{"formula": "tetragonal Ru-Cu-Al compound Ru2CuAl", "sg": "P4mm, no. 99", "case": "cell parameters taken from Ag2CuAl", "xc": "LDA (VWN)", "DOS near E_F (about ±0.2 eV) [states/eV per atom]": 0.632, "average electron speed at the Fermi level [10⁵ m/s]": 1.893}
{"formula": "orthorhombic Li3RhO4 (lithium rhodium oxide)", "sg": "Cmmm, no. 65", "case": "-1% (010) biaxial strain", "xc": "revPBE0", "computed band gap [eV]": 2.93}
{"formula": "A15 Ta3Au", "case": "uniaxial strain ε = +1% along [001]", "xc": "DFT-r2SCAN", "volume per atom [Å³ per atom]": 17.8, "observed": "unstrained Ta3Au (Pm-3n): volume = 17.78 Å³/atom (diffraction)"}
{"formula": "B1 GeC", "xc": "PET-OMat-S (machine-learned potential)", "volume per atom [Å³ per atom]": 10.5}
{"formula": "monoclinic CdZn4O5 (cadmium zinc oxide)", "sg": "C2/m, no. 12", "xc": "DD-RSH-CAM", "computed band gap [eV]": 3.23}
{"formula": "cubic double perovskite Sr2AlTaO6", "xc": "DFT-r2SCAN", "volume per atom [Å³ per atom]": 11.8}
{"formula": "tetragonal Cs2SCl4Br2", "sg": "I4/mmm, no. 139", "xc": "DFT-PBEsol", "directional harmonic mean hole mass ⟨1/m_h*⟩⁻¹ [m_e]": 2.071, "Hill-averaged shear modulus G_H [GPa]": 6.63, "VRH Young's modulus [GPa]": 16.70, "C11 [GPa]": 22.70, "C12 [GPa]": 5.77, "C13 [GPa]": 8.06}
{"formula": "trigonal AlLaNi2As2 (aluminum lanthanum nickel arsenide)", "sg": "P-3m1, no. 164", "xc": "DFT-r2SCAN", "volume per atom [Å³ per atom]": 16.8}
{"formula": "tetragonal In3GaAs4 (indium gallium arsenide)", "sg": "P-4m2, no. 115", "xc": "DFT-PBEsol", "remark": "without LO-TO splitting", "highest phonon wavenumber at q = 0 (without LO–TO splitting) [cm-1]": 239}
{"formula": "CuPtNiAl3", "sg": "P4mm", "xc": "DFT-HSE06", "DOS near E_F (about ±0.2 eV) [states/eV per atom]": 0.229}
{"formula": "hexagonal ScHf2B6 (scandium hafnium boride)", "sg": "P6/mmm, no. 191", "xc": "DFT-PBEsol", "DOS near E_F (about ±0.2 eV) [states/eV per atom]": 0.162, "Hill-averaged shear modulus G_H [GPa]": 244.1, "VRH Young's modulus [GPa]": 547.9, "C11 [GPa]": 596.0, "C12 [GPa]": 56.87, "C13 [GPa]": 108.3}
{"formula": "monoclinic PSI", "sg": "C2/m, no. 12", "xc": "HSE06+D3(BJ)", "lowest ω_opt(Γ) (< 0 if imaginary) [cm-1]": -185.9}